Si-II | PET-OMAD-S (machine-learned potential) | elastic constant C44 56.47 GPa | largest normal-mode wavenumber at the simulation cell's Brillouin-zone center 363.1 1/cm | Voigt-Reuss-Hill Poisson ratio ν_VRH 0.318 | polycrystalline longitudinal sound velocity 7.475 km s⁻¹ | isotropic aggregate VS 3.861 km s⁻¹ | Debye temperature from elastic constants 521.4 K [experiment: Si (Fd-3m): Poisson's ratio 0.27 (single crystal, in (100) plane), longitudinal speed of sound 9.2 km/s, transverse speed of sound 5.34 km/s; Si (phase not stated): Debye temperature 645 K (low-temperature value)]
Be (P6_3/mmc), at 4.5 GPa | PET-OMAD-S (machine-learned potential) | elastic constant C44 158.7 GPa | Voigt-Reuss-Hill Poisson ratio ν_VRH 0.111 | polycrystalline longitudinal sound velocity 12.93 km s⁻¹ | isotropic aggregate VS 8.554 km s⁻¹ | Debye temperature from elastic constants 1420 K [experiment: Be (P63/mmc) at ambient pressure: Poisson's ratio 0.05 (293 K), longitudinal speed of sound 12.89 km/s (polycrystal, 295 K), transverse speed of sound 8880 m/s (293 K); Be (hcp, P63/mmc) at ambient pressure: C44 163 GPa (298 K), Debye temperature 1440 K]
α-Mg3Bi2 (P-3m1) | PET-OMAD-S (machine-learned potential) | elastic constant C44 15.47 GPa | Voigt-Reuss-Hill Poisson ratio ν_VRH 0.316 | polycrystalline longitudinal sound velocity 3.196 km s⁻¹ | isotropic aggregate VS 1.657 km s⁻¹ | Debye temperature from elastic constants 182.8 K [experiment: longitudinal speed of sound 3.12 km/s (polycrystal, resonant ultrasound spectroscopy), transverse speed of sound 1.522 km/s (polycrystal, resonant ultrasound spectroscopy), Debye temperature 175 K (single crystal, calorimetric, T^3 term of low-temperature heat capacity)]
half-Heusler TiPdGe | DFT-LDA | elastic constant C44 81.58 GPa | Voigt-Reuss-Hill Poisson ratio ν_VRH 0.339 | polycrystalline longitudinal sound velocity 5.621 km s⁻¹ | isotropic aggregate VS 2.772 km s⁻¹ | Debye temperature from elastic constants 363.7 K
TiTaW2 (P4mm) | EAM (force field) | elastic constant C44 122.1 GPa | Voigt-Reuss-Hill Poisson ratio ν_VRH 0.300 | polycrystalline longitudinal sound velocity 4.815 km s⁻¹ | isotropic aggregate VS 2.571 km s⁻¹ | Debye temperature from elastic constants 334.7 K
SrHBr (P4/nmm) | PET-OMAD-S (machine-learned potential) | elastic constant C44 25.75 GPa | largest normal-mode wavenumber at the simulation cell's Brillouin-zone center 928.0 1/cm | Voigt-Reuss-Hill Poisson ratio ν_VRH 0.243 | polycrystalline longitudinal sound velocity 3.821 km s⁻¹ | isotropic aggregate VS 2.226 km s⁻¹ | Debye temperature from elastic constants 267.3 K
PdCdF6 (R-3) | PET-OMAD-S (machine-learned potential) | elastic constant C44 29.68 GPa | Voigt-Reuss-Hill Poisson ratio ν_VRH 0.260 | polycrystalline longitudinal sound velocity 3.145 km s⁻¹ | isotropic aggregate VS 1.791 km s⁻¹ | Debye temperature from elastic constants 247.7 K
VRuSi (F-43m) | GGA-PBEsol | elastic constant C44 45.14 GPa | direction-averaged ωp 4.331 eV | direction-averaged resistivity scaling figure of merit (ρ0λ) 7.393 10⁻¹⁶ Ω m² | Voigt-Reuss-Hill Poisson ratio ν_VRH 0.410 | polycrystalline longitudinal sound velocity 6.135 km s⁻¹ | isotropic aggregate VS 2.390 km s⁻¹
CsCl-type LaCd (Pm-3m) | DFT-LDA | elastic constant C44 37.16 GPa | Voigt-Reuss-Hill Poisson ratio ν_VRH 0.355
ZnIn2Se4 (I-4) | GGA-PBEsol | elastic constant C44 25.33 GPa | Voigt-Reuss-Hill Poisson ratio ν_VRH 0.267 | polycrystalline longitudinal sound velocity 3.300 km s⁻¹ | isotropic aggregate VS 1.860 km s⁻¹ | Debye temperature from elastic constants 206.6 K
CsCl-type TiRu | GGA-PBEsol | elastic constant C44 92.96 GPa | direction-averaged ωp 4.965 eV | direction-averaged resistivity scaling figure of merit (ρ0λ) 14.54 10⁻¹⁶ Ω m² | Voigt-Reuss-Hill Poisson ratio ν_VRH 0.287 | polycrystalline longitudinal sound velocity 6.669 km s⁻¹ | isotropic aggregate VS 3.645 km s⁻¹
ordered Zr0.5Hf0.5N (R-3m) | PET-OMAD-S (machine-learned potential) | elastic constant C44 192.1 GPa | Voigt-Reuss-Hill Poisson ratio ν_VRH 0.263 | polycrystalline longitudinal sound velocity 6.443 km s⁻¹ | isotropic aggregate VS 3.656 km s⁻¹ | Debye temperature from elastic constants 534.9 K
ordered Si0.5Sn0.5 (P-6m2) | GGA-PBEsol | elastic constant C44 27.77 GPa | Voigt-Reuss-Hill Poisson ratio ν_VRH 0.248 | theoretical Vickers hardness (Hv, empirical model) 5.627 GPa | polycrystalline longitudinal sound velocity 4.949 km s⁻¹ | isotropic aggregate VS 2.863 km s⁻¹ | Debye temperature from elastic constants 316.1 K
GaBP2 (P-4m2) | DFT-LDA | elastic constant C44 100.2 GPa | Voigt-Reuss-Hill Poisson ratio ν_VRH 0.226 | theoretical Vickers hardness (Hv, empirical model) 12.54 GPa | polycrystalline longitudinal sound velocity 7.808 km s⁻¹ | isotropic aggregate VS 4.645 km s⁻¹ | Debye temperature from elastic constants 615.8 K
SrCdSi (P-6m2) | PET-MAD-S 1.6 (machine-learned potential) | elastic constant C44 24.00 GPa | Voigt-Reuss-Hill Poisson ratio ν_VRH 0.221 | polycrystalline longitudinal sound velocity 4.292 km s⁻¹ | isotropic aggregate VS 2.570 km s⁻¹ | Debye temperature from elastic constants 282.8 K
chalcopyrite CuGaSe2 (I-42d) | GGA-PBEsol | elastic constant C44 42.13 GPa | Voigt-Reuss-Hill Poisson ratio ν_VRH 0.310 | polycrystalline longitudinal sound velocity 4.460 km s⁻¹ | isotropic aggregate VS 2.340 km s⁻¹ | Debye temperature from elastic constants 280.1 K [experiment: Debye temperature 275 K (chalcopyrite)]
NaCl-type BaO | DFT-LDA | elastic constant C44 34.36 GPa | Voigt-Reuss-Hill Poisson ratio ν_VRH 0.296 | polycrystalline longitudinal sound velocity 4.736 km s⁻¹ | isotropic aggregate VS 2.549 km s⁻¹ | Debye temperature from elastic constants 310.4 K [experiment: C44 34 GPa (NaCl structure), Poisson's ratio 0.297 (isotropic average of measured elastic constants), longitudinal speed of sound 4.528 km/s (rock salt, 296 K, adiabatic, Hill average of single-crystal constants, ultrasonic pulse), transverse speed of sound 2.43 km/s (rock salt, 298 K, adiabatic, Hill average of single-crystal constants, ultrasonic pulse), Debye temperature 370 K (rock salt, calorimetric, from very high temperature heat capacity)]
InAl2PAs2 (I-4m2) | PET-OMat-S (machine-learned potential) | elastic constant C44 45.10 GPa | Voigt-Reuss-Hill Poisson ratio ν_VRH 0.270 | theoretical Vickers hardness (Hv, empirical model) 5.285 GPa | polycrystalline longitudinal sound velocity 5.290 km s⁻¹ | isotropic aggregate VS 2.969 km s⁻¹ | Debye temperature from elastic constants 339.3 K
Li2GeN2 (I4/mmm) | GGA-PBEsol | elastic constant C44 -0.29 GPa
corundum-type Ga2O3 | PET-OMAD-S (machine-learned potential) | elastic constant C44 78.08 GPa | Voigt-Reuss-Hill Poisson ratio ν_VRH 0.309 | polycrystalline longitudinal sound velocity 7.231 km s⁻¹ | isotropic aggregate VS 3.802 km s⁻¹ | Debye temperature from elastic constants 593.1 K [experiment: Ga2O3 (C2/m): Poisson's ratio 0.31 (single crystal, resonant ultrasound spectroscopy), Debye temperature 562 K (single crystal, from elastic constants measured by resonant ultrasound spectroscopy)]
TiWMoC2 (R3m) | PET-MAD-S 1.6 (machine-learned potential) | elastic constant C44 100.9 GPa | Voigt-Reuss-Hill Poisson ratio ν_VRH 0.311 | polycrystalline longitudinal sound velocity 6.176 km s⁻¹ | isotropic aggregate VS 3.232 km s⁻¹ | Debye temperature from elastic constants 474.9 K
Ti3VCN3 (P4mm) | SevenNet-l3i5 (machine-learned potential) | elastic constant C44 119.9 GPa | Voigt-Reuss-Hill Poisson ratio ν_VRH 0.282 | polycrystalline longitudinal sound velocity 9.366 km s⁻¹ | isotropic aggregate VS 5.163 km s⁻¹ | Debye temperature from elastic constants 806.6 K
HfMoWC2 (R3m) | MACE-MPA-0 (machine-learned potential) | elastic constant C44 80.20 GPa | Voigt-Reuss-Hill Poisson ratio ν_VRH 0.334 | polycrystalline longitudinal sound velocity 5.612 km s⁻¹ | isotropic aggregate VS 2.801 km s⁻¹ | Debye temperature from elastic constants 402.8 K
TiRuGe (P4/nmm) | PET-MAD-S 1.6 (machine-learned potential) | elastic constant C44 68.13 GPa | Voigt-Reuss-Hill Poisson ratio ν_VRH 0.285 | polycrystalline longitudinal sound velocity 5.752 km s⁻¹ | isotropic aggregate VS 3.154 km s⁻¹ | Debye temperature from elastic constants 414.2 K
PtCuAl3 (P3m1) | EAM (force field) (remark: doubtful: it relaxed to a cell whose proportions differ from the given one's by over 8%) | elastic constant C44 21.78 GPa | Voigt-Reuss-Hill Poisson ratio ν_VRH 0.431 | polycrystalline longitudinal sound velocity 3.817 km s⁻¹ | isotropic aggregate VS 1.329 km s⁻¹ | Debye temperature from elastic constants 179.3 K
chalcopyrite LiInTe2 | PET-OMAD-S (machine-learned potential) | elastic constant C44 16.10 GPa | largest normal-mode wavenumber at the simulation cell's Brillouin-zone center 330.9 1/cm | Voigt-Reuss-Hill Poisson ratio ν_VRH 0.305 | polycrystalline longitudinal sound velocity 2.979 km s⁻¹ | isotropic aggregate VS 1.577 km s⁻¹ | Debye temperature from elastic constants 164.6 K
NiPtCu2 (I4/mmm) | EAM (force field) | elastic constant C44 90.05 GPa | Voigt-Reuss-Hill Poisson ratio ν_VRH 0.352 | polycrystalline longitudinal sound velocity 4.383 km s⁻¹ | isotropic aggregate VS 2.092 km s⁻¹ | Debye temperature from elastic constants 308.4 K
L12 ScAl3 (Pm-3m), at 10 GPa | GGA-PBEsol | elastic constant C44 104.1 GPa | Voigt-Reuss-Hill Poisson ratio ν_VRH 0.203 | polycrystalline longitudinal sound velocity 8.748 km s⁻¹ | isotropic aggregate VS 5.343 km s⁻¹ | Debye temperature from elastic constants 705.7 K [experiment: ScAl3 (Pm-3m) at ambient pressure: Poisson's ratio 0.201]
HfPd2 (I4/mmm) | PET-OMAD-S (machine-learned potential) | elastic constant C44 61.86 GPa | Voigt-Reuss-Hill Poisson ratio ν_VRH 0.364
ScYAlN3 (P3m1) | PET-OMAD-S (machine-learned potential) | elastic constant C44 115.7 GPa | Voigt-Reuss-Hill Poisson ratio ν_VRH 0.251 | polycrystalline longitudinal sound velocity 8.394 km s⁻¹ | isotropic aggregate VS 4.843 km s⁻¹ | Debye temperature from elastic constants 715.3 K
InAg2Sb (P-6m2) | PET-MAD-S 1.6 (machine-learned potential) | elastic constant C44 22.12 GPa | Voigt-Reuss-Hill Poisson ratio ν_VRH 0.434
ordered InP0.5Sb0.5 (P3m1) | PET-OMAD-S (machine-learned potential) | elastic constant C44 17.12 GPa | Voigt-Reuss-Hill Poisson ratio ν_VRH 0.318 | theoretical Vickers hardness (Hv, empirical model) 3.118 GPa | polycrystalline longitudinal sound velocity 3.811 km s⁻¹ | isotropic aggregate VS 1.968 km s⁻¹ | Debye temperature from elastic constants 211.6 K